Computed values

Calculations on HfPtSi2 (Pmn21) (-3.6% biaxial strain in the (001) plane) with PET-OMAD-S (machine-learned potential) yield a V/N of 14.8 Å³ per atom.
With PBEsol, we obtain for orthorhombic zinc silicon nitride (remark: doubtful) a reciprocal of the direction-averaged inverse hole effective mass of 1.198 m_e.
With SevenNet-l3i5 (machine-learned potential), we obtain for Li2NbTaO6 (R-3) a formation energy from the elements of -2.57 eV atom⁻¹.
Experimentally, AlAs (F-43m) has a shear modulus of 42.4 GPa and a Young's modulus of 116 GPa. With RPBE+D3, we obtain for wurtzite aluminium arsenide (P6_3mc, hexagonal) a Voigt–Reuss–Hill shear modulus of 39.37 GPa, a Young's modulus (Voigt–Reuss–Hill average) of 99.75 GPa, an elastic constant C11 of 128.5 GPa, an elastic constant C12 of 49.00 GPa and an elastic constant C13 of 33.30 GPa.
With PBE+D3(BJ), we obtain for In2Ga2Se3Te (P3m1) (+2.4% shear strain between [11-20] and [0001]) an average nearest-neighbor distance of 2.604 angstrom, a smallest first-neighbour distance of tellurium of 2.790 angstrom and a maximum first-shell bond length around tellurium of 2.793 angstrom.
With PBEsol, we obtain for orthorhombic Nb2MoVO8 (Cmm2, orthorhombic) (remark: not the ground state) a magnetization M of 0.20 μB per atom.
Calculations on a free-standing 2D crystal of ordered W0.5Mo0.5S2 (+1% in-plane biaxial strain) with PBE yield an E_vac − E_VBM of 5.79 eV.
With PBE0@PBE, we obtain for cubic calcium zirconium trioxide (under 6 GPa) a calculated bandgap energy of 6.01 eV.
With PBE, we obtain for TbNi12B6 (R-3m) a unit cell dimension a of 9.475 angstrom and a c of 7.367 angstrom.
With PBEsol, we obtain for IrAg2CuAl2 (P-4m2) (at 4 GPa) a V/N of 16.9 Å³ per atom.
Calculations on monoclinic zinc pyroarsenate (C2/m, monoclinic) (under biaxial strain of +2% in the (010) plane, other dimensions fixed) with r²SCAN yield an average nearest-neighbor distance of 1.761 angstrom, a smallest first-neighbour distance of oxygen of 1.691 angstrom and a maximum first-shell bond length around oxygen of 1.727 angstrom.
With PBE, we obtain for a free-standing 2D crystal of ordered ReSe1.5S0.5 (-0.75% in-plane biaxial strain) a calculated bandgap energy of 1.39 eV.
With r2SCAN+rVV10, we obtain for AlB2N3 (R32) (at 0.5 GPa) a V/N of 9.8 Å³ per atom.
As measured, CsBr (Pm-3m) has a bulk modulus of 15.6 GPa (adiabatic). Calculations on hexagonal caesium bromide (P6_3/mmc, hexagonal) with PBE yield a bulk modulus K of 8 GPa.
Calculations on hexagonal InB5N6 (P-62m, hexagonal) (under 6 GPa) with r2SCAN+D3(BJ) yield a V/N of 9.2 Å³ per atom.
Calculations on GeSi5N8 (I-4) with PBE yield a unit cell dimension a of 6.536 angstrom, a c of 6.585 angstrom, a mass per unit volume of 3.838 g/cc, an average nearest-neighbor distance of 1.758 angstrom, a smallest first-neighbour distance of silicon of 1.740 angstrom and a maximum first-shell bond length around silicon of 1.772 angstrom.
Calculations on rhombohedral ordered Nb0.5Ta0.5 (R-3m, rhombohedral) with PET-OMat-S (machine-learned potential) (remark: without LO-TO splitting) yield a highest-frequency Γ mode without LO–TO splitting of 198 cm⁻¹.
With r²SCAN, we obtain for scheelite hafnium germanate (+6.75% shear deformation between [100] and [001]) (remark: doubtful) a CBM effective mass of 0.77 m_e.
Calculations on rhombohedral Zn2BiBr (R-3m, rhombohedral) with rSCAN (remark: doubtful: it includes the strain energy of another functional's geometry) yield a formation energy from the elements of -0.11 eV atom⁻¹.
Calculations on trigonal BaMg2P2 (P-3m1, trigonal) ((0001)-plane biaxial strain: +2.25%) with PBEsol yield a minimum optical phonon frequency ω_min at the Γ point (imaginary modes negative) of 106.2 cm⁻¹, an orientationally averaged electronic relative permittivity εr,∞ of 8.530 and a mean long-wavelength refractive index of 2.921.
Calculations on orthorhombic Pd5Co3Ni2 (Cmmm, orthorhombic) (same cell size and shape as Fe5Co3Ni2) with PBE yield an average nearest-neighbor distance of 2.467 angstrom and a mean bond length between the Pd site and its 12 nearest neighbours of 2.554 angstrom.
Experiment gives unstrained CuInW2O8 (C2/c) a volume of 11.68 Å³/atom (diffraction). With PBE, we obtain for monoclinic CuInW2O8 (P2, monoclinic) (uniaxial strain ε = +2% along [001]) a V/N of 12.2 Å³ per atom.
Calculations on tetragonal FeCo2NiGe8 (P4/mmm, tetragonal) (under 4 GPa) with r²SCAN yield a V/N of 14.4 Å³ per atom.
Calculations on cubic Ca3ZnS4 (Pm-3m, cubic) with PBEsol yield a formation energy from the elements of -1.70 eV atom⁻¹.
With PBEsol, we obtain for cubic RuPd (Pm-3m, cubic) (remark: doubtful: it includes the strain energy of another functional's geometry) a ΔE (vs. P4/mmm phase) of 257.9 meV per atom.
With PBEsol, we obtain for orthorhombic Pb2HfTiO6 (Pmm2, orthorhombic) (remark: doubtful) a c of 4.213 angstrom.
Experimentally, Si3N4 (amorphous) has an electron mass of 0.5 m_e (film, approximate value). With PBEsol, we obtain for alpha-trisilicon tetranitride (under biaxial strain of +3% in the (11-20) plane, other dimensions fixed) a CBM effective mass of 0.40 m_e.
With HSE06@PBE, we obtain for monoclinic ordered Ge0.5Si0.5O2 (P2_1, monoclinic) ((001)-plane biaxial strain: +1%) a calculated direct gap Eg,dir of 6.248 eV.
With r²SCAN, we obtain for hexagonal TaWS4 (P-6m2, hexagonal) (under biaxial strain of +1% in the (0001) plane, other dimensions fixed) a calculated bandgap energy of 0.00 eV.
Experiment gives CoSi2 (Fm-3m) a volume of 12.87 Å³/atom (diffraction). With PBE, we obtain for orthorhombic cobalt disilicide (Cmce, orthorhombic) a V/N of 12.6 Å³ per atom.
Calculations on rhombohedral Ga2Al2Sb3As (R3m, rhombohedral) with TPSS yield a calculated bandgap energy of 0.00 eV.
Calculations on NiWO4 (P2/c) (-1.5% uniaxial strain along [001]) with PBEsol yield a maximum first-shell bond length around tungsten of 2.107 angstrom and a ⟨ε⊥⟩ of 0.491 %.